At the DFT-HSE06 level, Cd₃Zn₅S₄Se₄ (space group P3m1, trigonal) shows a calculated widest gap near the Fermi level of 1.767 eV and a calculated gap between filled and empty levels of 1.767 eV. In the lab, Cd0.75Hg0.25Te (alloy, F-43m) shows an optical gap of 1.15 eV (film, electrodeposited as x = 0.72, annealed at 300 C with Hg loss, optical absorption). According to MN12-SX, a neutral Cd-on-Hg antisite in Cd3HgTe4 (space group Pmm2) (32-atom cell) has a calculated widest gap near the Fermi level of 1.146 eV and a calculated gap between filled and empty levels of 1.146 eV. At the CAM-B3LYP level, Y substituting for Np in NpIn3 (space group Pm-3m) (1 in 8) (remark: doubtful) shows a calculated widest gap near the Fermi level of 2.951 eV and a calculated gap between filled and empty levels of 2.951 eV. According to DFT-HSE06, Si₆CGe₅ (space group P1, triclinic) has a calculated widest gap near the Fermi level of 0.713 eV and a calculated gap between filled and empty levels of 0.713 eV. According to DFT-r2SCAN, Al₃NP₂ (space group P6₃mc, hexagonal) has a calculated widest gap near the Fermi level of 0.581 eV and a calculated gap between filled and empty levels of 0.581 eV. According to GW (G₀W₀@r2SCAN), a neutral mercury vacancy (site 2 of 3) in Hg₆S₂Se₃Te (space group P4̄m2, tetragonal) (supercell size: 24 atoms) has a calculated widest gap near the Fermi level of 0.572 eV and a calculated gap between filled and empty levels of 0.572 eV. Experiment gives undoped InS (orthorhombic, Pnnm) a band gap of 2.11 eV (single crystal, 10 K, optical absorption). According to DFT-r2SCAN, calcium replacing indium in InS (space group Pnnm, orthorhombic) (on 1 of 16 sublattice sites) has a calculated widest gap near the Fermi level of 0.669 eV and a calculated gap between filled and empty levels of 0.669 eV. At the DD-r2SCANH level, AlPS₂Se₂ (space group P222, orthorhombic) shows a calculated widest gap near the Fermi level of 3.302 eV and a calculated gap between filled and empty levels of 3.302 eV. At the DFT (LDA) level, ordered Ga₀.₆₂₅Al₀.₃₇₅P (space group Cm, monoclinic) shows a calculated widest gap near the Fermi level of 1.445 eV and a calculated gap between filled and empty levels of 1.445 eV. At the DFT-HSE06 level, germanium replacing silicon (site 5 of 5) in ordered Sn₀.₁₂₅Si₀.₈₇₅C (space group Pmm2, orthorhombic) (doped with 7.14% germanium) shows a calculated widest gap near the Fermi level of 1.865 eV and a calculated gap between filled and empty levels of 1.865 eV. At the HSEsol level, a neutral gallium-on-indium antisite defect in a sheet of InGa₃Se₃S (supercell size: 32 atoms) shows a calculated widest gap near the Fermi level of 2.603 eV and a calculated gap between filled and empty levels of 2.603 eV. At the LAK level, ordered Ge₀.₆₈₇₅Si₀.₃₁₂₅ (space group P1, triclinic) shows a calculated widest gap near the Fermi level of 0.962 eV and a calculated gap between filled and empty levels of 0.962 eV. In the lab, undoped HfS2 (1T layered, P-3m1) shows a band gap of 2.0 eV. According to r2SCAN+rVV10, Cr substituting for Hf in 1T-HfS2 (space group P-3m1) (1 in 9) (remark: doubtful: the moment doesn't fit the electron count, so bands are partly filled on this k-mesh) has a calculated widest gap near the Fermi level of 1.283 eV and a calculated gap between filled and empty levels of 0.000 eV. When undoped MgSiO3 (enstatite, Pbca) is measured, the band gap is 8.8 eV (300 K, normal-incidence specular reflectance). At the DD-r2SCANH level, Sn substituting for Si in bridgmanite (MgSiO3) (space group Pnma) (12.5% Sn) shows a calculated widest gap near the Fermi level of 8.908 eV and a calculated gap between filled and empty levels of 8.908 eV. As measured, undoped Ta2O5 (phase not stated) has a band gap of 3.9 eV. At the DFT-HSE06 level, yttrium replacing tantalum in Ta₂O₅ (space group Pmmn, orthorhombic) (doped with 12.5% yttrium) (remark: doubtful: the moment doesn't fit the electron count, so bands are partly filled on this k-mesh) shows a calculated widest gap near the Fermi level of 1.516 eV, a calculated gap between filled and empty levels of 0.000 eV, a net spin moment of the cell of 1.556 μB and a largest spin moment on one atom of 0.685 μB. According to DFT-HSE06, Hg2Zn2SeTe3 (space group R3m) has a calculated widest gap near the Fermi level of 0.322 eV and a calculated gap between filled and empty levels of 0.322 eV. According to HSEsol, a neutral oxygen self-interstitial in In₂TiO₅ (space group Cmcm, orthorhombic) (supercell size: 48 atoms) has a calculated widest gap near the Fermi level of 4.157 eV and a calculated gap between filled and empty levels of 4.157 eV. At the B1WC level, Rb₂MgFeH₆ (space group P3̄m1, trigonal) shows a calculated widest gap near the Fermi level of 3.255 eV and a calculated gap between filled and empty levels of 3.255 eV. According to DFT-HSE06, Sb substituting for Ti in Ag4TiTe4 (space group I-42m) (1 in 4) has a calculated widest gap near the Fermi level of 1.251 eV and a calculated gap between filled and empty levels of 0.000 eV. According to DSH, a neutral oxygen vacancy in Cs₂UO₂Cl₄ (space group C2/m, monoclinic) (supercell size: 36 atoms) (remark: doubtful) has a calculated widest gap near the Fermi level of 4.877 eV. At the SCAN+rVV10 level, a neutral Cd vacancy (site 3 of 4) in Cd4ZnSeTe4 (space group Cm) (30-atom cell) (remark: doubtful: the moment doesn't fit the electron count, so bands are partly filled on this k-mesh) shows a calculated widest gap near the Fermi level of 0.895 eV and a calculated gap between filled and empty levels of 0.000 eV. According to DFT-HSE06, carbon replacing oxygen (6-fold site) in Ba₃SrNb₂O₉ (space group P3̄m1, trigonal) (on 1 of 18 sublattice sites) has a calculated widest gap near the Fermi level of 1.488 eV, a calculated gap between filled and empty levels of 1.488 eV, a net spin moment of the cell of 2 μB and a largest spin moment on one atom of 1.120 μB. According to r2SCANh, bismuth replacing tellurium (site 2 of 2) in ordered BaSe₀.₂₅Te₀.₇₅ (space group Pmmm, orthorhombic) (on 1 of 12 sublattice sites) has a calculated widest gap near the Fermi level of 0.985 eV, a net spin moment of the cell of 1 μB and a largest spin moment on one atom of 0.338 μB. In experiments on LaNbO4 (C2/c), the optical gap is 4.35 eV (from a fit that allows for excitons, at an unstated temperature, by diffuse reflectance, on a powder). According to DD-RSH-CAM, tantalum replacing lanthanum in m-LaNbO₄ (on 1 of 4 sublattice sites) has a calculated widest gap near the Fermi level of 3.028 eV, a calculated gap between filled and empty levels of 2.210 eV, a net spin moment of the cell of 2 μB and a largest spin moment on one atom of 0.565 μB. According to DFT-HSE06, GeGa2O4 (space group Ama2) has a calculated widest gap near the Fermi level of 4.634 eV and a calculated gap between filled and empty levels of 4.634 eV. At the DFT-HSE06 level, manganese replacing copper in Ag₃CuCl₄ (space group I4̄2m, tetragonal) (on 1 of 4 sublattice sites) (remark: doubtful: the moment doesn't fit the electron count, so bands are partly filled on this k-mesh) shows a calculated widest gap near the Fermi level of 1.902 eV, a calculated gap between filled and empty levels of 0.000 eV, a net spin moment of the cell of 5.25 μB and a largest spin moment on one atom of 4.521 μB. According to evGW0@r2SCAN, P substituting for N in Ba3ZnN2O (space group P4/mmm) (1 in 8) has a calculated widest gap near the Fermi level of 1.153 eV and a calculated gap between filled and empty levels of 1.153 eV. At the r2SCAN+D3(BJ) level, HgZn₂SeTe₂ (space group Pm, monoclinic) shows a calculated widest gap near the Fermi level of 0.523 eV and a calculated gap between filled and empty levels of 0.523 eV. When undoped Ca3SiO (Imma) is measured, the band gap is 0.87 eV (powder, diffuse reflectance). At the DFT-HSE06 level, sulfur replacing oxygen in Ca₃SiO (space group Imma, orthorhombic) (doped with 12.5% sulfur) shows a calculated widest gap near the Fermi level of 0.801 eV and a calculated gap between filled and empty levels of 0.801 eV. According to DFT-HSE06, Mg2CdZnSe4 (space group Cm) has a calculated widest gap near the Fermi level of 2.586 eV and a calculated gap between filled and empty levels of 2.586 eV. In experiments on Ag2GeS3 (Cmc21), the optical gap is 2.04 eV (extrapolated as for an indirect gap, at an unstated temperature, by diffuse reflectance, on a polycrystalline sample). According to DD-RSH-CAM, Ag₂GeS₃ (space group Cm, monoclinic) has a calculated widest gap near the Fermi level of 2.189 eV and a calculated gap between filled and empty levels of 2.189 eV. At the r2SCANh level, Cu₂ZrSSeTe (space group P1̄, triclinic) shows a calculated widest gap near the Fermi level of 0.792 eV and a calculated gap between filled and empty levels of 0.792 eV.